Q: What does r2SCAN+U give for MnTi(PO4)2 [P2_1/m]?
A: The mean spins with what they induce (Mn) is 5 μB.

Task: estimate the r2SCAN+rVV10 result for Y6CuTe5 [C2/m].
Answer: elastic constant (C44) 47.7 GPa, elastic constant (C55) 48.2 GPa, elastic constant (C66) 36.7 GPa, elastic constant (C15) -14.4 GPa, elastic constant (C25) 15.2 GPa and elastic constant (C35) 0.3 GPa

Q: What does r2SCAN+rVV10 give for BaAgBiSe3 [P2_1/m]?
A: The nearest neighbours (Ag–Se) is 2.73 Å, the nearest neighbours (Bi–Se) is 2.90 Å and the nearest neighbours (Ba–Se) is 3.29 Å.

Task: estimate the r2SCAN+rVV10 result for dibasic lead sulfate (Pb3O2(SO4)) [P2_1/m].
Answer: electrons per atom (filled shells, Pb 6s) 1.8, band centre from the valence band top (filled shells, Pb 6s) -5.60 eV, electrons per atom (filled shells, Pb 6p) 1.0, band centre from the valence band top (filled shells, Pb 6p) -2.89 eV, electrons per atom (filled shells, S 3p) 1.2 and band centre from the valence band top (filled shells, S 3p) -7.04 eV

Task: estimate the r2SCAN+rVV10 result for NaAg2Cl5 [Cmcm].
Answer: electrons per atom (filled shells, Ag 4d) 9.5, band centre from the valence band top (filled shells, Ag 4d) -3.27 eV, electrons per atom (filled shells, Cl 3p) 5.5 and band centre from the valence band top (filled shells, Cl 3p) -2.45 eV

Task: estimate the r2SCAN+rVV10 result for SrAs2 [P21/m].
Answer: absorption of a small sphere in water (400 to 700 nm) 9.3 μm²/μm³ and absorption of a small sphere in water (700 to 1350 nm) 2.9 μm²/μm³

Q: What does r2SCAN+rVV10 give for Sr2OSe [P4/nmm]?
A: The distance to the next valence band is 0.05 eV.

Q: What does DFT-r2SCAN give for Ba2AgIn3Ge4 [P-4m2]?
A: The mean Bader basin volume (Ba) is 27.9 Å³, the mean Bader basin volume (Ag) is 23.8 Å³, the mean Bader basin volume (In) is 24.2 Å³ and the mean Bader basin volume (Ge) is 26.7 Å³.

Task: estimate the DFT-r2SCAN result for Rh4SnAs3 [Pm].
Answer: mean Bader basin volume (Rh) 16.2 Å³, mean Bader basin volume (Sn) 16.8 Å³ and mean Bader basin volume (As) 16.2 Å³

Q: What does r2SCAN+rVV10 give for C8H16Cl2O2Pt [C2/c]?
A: The hole mass (at 3° from a) is 12 m_e and the hole mass (along b) is 34 m_e.

Q: What does r2SCAN+rVV10 give for Cs3Ag2PdCl9 [P-3m1]?
A: The colour CIELAB (L*) is 59, the colour CIELAB (a*) is 1, the colour CIELAB (b*) is 36 and the colour CIELAB (C*) is 36.

Q: What does DFT-r2SCAN give for Ta4WRu [P4/mmm]?
A: The states at Fermi level with spin-orbit coupling is 0.49 per eV per atom and the cohesive energy with spin-orbit coupling is 7.56 eV/atom.

Task: estimate the DFT-r2SCAN result for RaZrSi3O9 [P-6c2].
Answer: computed least direct gap with spin-orbit coupling 5.36 eV

Q: What does DFT-r2SCAN give for V3GaAl [C2/m]?
A: The resistivity times mean free path along worst axis is 54.5 ×10⁻¹⁶ Ω m².

Task: estimate the r2SCAN+rVV10 result for LiTlThCl6 [P-31c].
Answer: nearest neighbours (Li–Cl) 2.58 Å, nearest neighbours (Th–Cl) 2.69 Å and nearest neighbours (Tl–Cl) 3.15 Å

Q: What does DFT-HSE06 give for Tl2Rh2SnS6 [P-31m]?
A: The computed band gap is 1.06 eV.

Task: estimate the DFT-HSE06 result for Fr3Sb [Fm-3m].
Answer: computed band gap 0.65 eV

Task: estimate the DFT-HSE06 result for BaZnOS [Cmcm].
Answer: computed band gap 3.41 eV
In the lab, it shows a band gap of 3.9 eV (powder, diffuse reflectance).

Task: estimate the r2SCAN+U result for RaSr2CoO5 [I4/mcm].
Answer: volume 15.8 Å³/atom

Task: estimate the DFT-r2SCAN result for Ca3Pd2P4 [C2/m].
Answer: mean interband ε2 from 800 to 2500 nm 8.0

Q: What does DFT-r2SCAN give for Hf2Fe5AlB2 [P4/mbm]?
A: The computed band gap is 0.00 eV.

Task: estimate the r2SCAN+U result for MgCo4O8 [C2/m].
Answer: electron mass (along a) 3.9 m_e and electron mass (along b) 4.5 m_e

Q: What does DFT-r2SCAN give for Pt2Cu3Zn [Cmmm]?
A: The field gradient Vzz (Zn) is 5.94 ×10²¹ V/m², the field gradient's asymmetry (Zn) is 0.21, the quadrupole coupling size (Zn) is 17.5 MHz and the highest NQR line (Zn) is 5.22 MHz.

Q: What does r2SCAN+rVV10 give for Tl2CaCeSe4 [P2/m]?
A: The mean electron effective mass is 22.00 m_e.